Computed values

## double perovskite Ba2YTaO6 (space group Fm-3m)
r²SCANh results
high-frequency dielectric constant: 4.08

## Li2In2GeS6 (space group Cc)
DFT-r2SCAN results
enthalpy of formation: -0.93 eV atom⁻¹

## defect chalcopyrite HgIn2Te4
rVV10 results
V/N: 36.8 Å3/atom
observed: volume = 33.81 Å³/atom (diffraction)

## Ti2GeC MAX phase (space group P63/mmc)
HSE06+D3 results
bulk elastic modulus: 194 GPa
observed: bulk modulus = 211 GPa (298 K, compression)

## layered LiVO2 (space group R-3m)
B3LYP results
spin magnetic moment of V: 1.50 μB

## Re2C (space group P6_3/mmc)
DFT-PBEsol results
elastic stiffness c33: 992 GPa
elastic stiffness c44: 270 GPa
elastic stiffness c66: 265 GPa

## modified-fluorite RuO2
DFT-r2SCAN results
enthalpy of formation: -1.12 eV atom⁻¹
observed: RuO2 (P42/mnm): formation enthalpy = -304.6 kJ/mol, or -1.0523 eV/atom (298 K)

## CaTi2O4-type MgCr2O4
PBE+U results
bulk elastic modulus: 177 GPa
observed: bulk modulus = 185.4 GPa (with its pressure derivative fixed at 4, by x-ray diffraction under pressure)